Computed values

Compound & Space group & System & Theory & Remark & Result & experiment \\
\hline
monoclinic ordered W$_{0.4}$Mo$_{0.6}$(110) surface & C2/m, No. 12 & film 12.6 angstroms in thickness & PBE & doubtful: it includes the strain energy of another functional's geometry & surface energy 3.36 J/m² & - \\
monoclinic ordered Sn$_{0.5}$Ge$_{0.5}$Se & P2$_1$/m, No. 11 & nanosheet, thickness of 2 layers & HSE06@PBE & - & computed band gap 1.15 eV & - \\
PtNi3GeSi & P3m1 & Pd substituting for Pt (10-fold site), 16.7% Pd & PBEsol & - & density of states within about 0.4 eV of the Fermi level 0.489 states/eV per atom & - \\
full-Heusler MnCo$_2$Sb(110) surface & - & film 4.2 angstroms in thickness & r2SCAN+rVV10 & doubtful & work function 4.30 eV & - \\
ReSTe & F-43m & (001) surface, 10.0 Å film & WC & - & work function 4.67 eV & - \\
tetragonal ordered Hf$_{0.5}$Zr$_{0.5}$C(110) surface & P4/mmm, No. 123 & film 4.6 angstroms in thickness & rev-vdW-DF2 & doubtful & work function 3.18 eV & - \\
trigonal ordered Hf$_{0.25}$Zr$_{0.75}$Se$_2$ & P-3m1, No. 164 & - & PBE+D3(BJ) & - & elastic constant C44 15.03 GPa; energy of mixing from HfSe2 and ZrSe2 in the P-3m1 structure 0.592 meV/atom; Poisson's ratio (Hill average) 0.198 & - \\
chalcopyrite In$_{0.5}$Ga$_{0.5}$P(110) surface & - & film 6.0 angstroms in thickness & PBEsol & - & mean distance to the nearest neighbour 2.379 Å; distance between the film's outermost nuclei 4.628 Å; shortest distance between two atoms 2.307 Å & - \\
SnSi3H & - & sheet & HSE03 & - & computed band gap 1.30 eV & - \\
tetragonal Sr$_2$NiWO$_6$ & I4/m, No. 87 & - & mBJ & - & largest spin moment on one atom 1.791 μB & ordered moment = 1.9 μB (tetragonal B-site ordered double perovskite, for Ni, 1.5 K, neutron powder diffraction) \\
monoclinic Y$_2$Sc$_4$InGaN$_8$ & Pm, No. 6 & - & PBEsol & - & density 5.699 g/cm³; mean distance to the nearest neighbour 2.247 Å; lattice constant a 5.631 Å; lattice constant b 3.250 Å; lattice constant c 10.58 Å; β of the conventional cell 100.2 ° & - \\
orthorhombic ordered W$_{0.5}$Mo$_{0.5}$Si$_2$ & Cmmm, No. 65 & neutral v$_{Mo}$, supercell of 36 atoms & r²SCAN & - & density of states within about 0.4 eV of the Fermi level 0.103 states/eV per atom & - \\
trigonal GeSiCSn(11-20) surface & P3m1, No. 156 & film 3.7 angstroms in thickness & LDA & doubtful: it includes the strain energy of another functional's geometry & surface energy 0.92 J/m² & - \\
triclinic ScInGa$_2$Al$_4$O$_{12}$ & P1, No. 1 & - & MACE-MPA-0 (machine-learned potential) & - & transverse speed of sound in a polycrystal 4.088 km/s; elastic Debye temperature 610.3 K & - \\
orthorhombic NbWO$_4$ & Cmmm, No. 65 & - & LDA & - & formation energy -2.61 eV per atom & - \\
tetragonal Na$_4$SnS$_4$ & P-42$_1$c, No. 114 & - & PBEsol & - & volume 23.4 Å³ per atom & - \\
tetragonal Mn$_2$ZnAl(110) surface & P4/mmm, No. 123 & film 5.7 angstroms in thickness & PBEsol & - & work function 4.40 eV & - \\
tetragonal Ti$_4$CN$_3$(110) surface & P4/mmm, No. 123 & film 6.3 angstroms in thickness & PBEsol & - & mean distance to the nearest neighbour 2.050 Å; distance between the film's outermost nuclei 4.409 Å; shortest distance between two atoms 1.974 Å & - \\
orthorhombic Nb$_4$W$_2$Ta$_3$Mo & Amm2, No. 38 & - & r²SCAN & - & density of states within about 0.4 eV of the Fermi level 0.903 states/eV per atom; energy of mixing from Nb2WMo2 and Nb2WTa2 in the Fmm2 structure -24.31 meV/atom & - \\
orthorhombic Sb$_2$S$_3$ & Pnma, No. 62 & nanosheet, 1-layer slab & LDA & - & ionization energy 5.61 eV & - \\
PdNi & - & (100) film, about 13 Å thick ({111} on the underlying cubic axes), with Pt for the outermost Pd & PBEsol & - & work function 5.51 eV & - \\
triclinic SnGeSb$_4$Te$_8$ & P-1, No. 2 & - & PBEsol & - & density of states within about 0.4 eV of the Fermi level 0.453 states/eV per atom & - \\
3R-NbS2 & R3m & sheet, 2 layers & LDA & - & density of states within about 0.2 eV of the Fermi level 0.845 states/eV per atom & - \\
monoclinic Fe$_2$InSb(100) surface & P2$_1$, No. 4 & film 5.0 angstroms in thickness & PBE & - & computed band gap 0.00 eV & - \\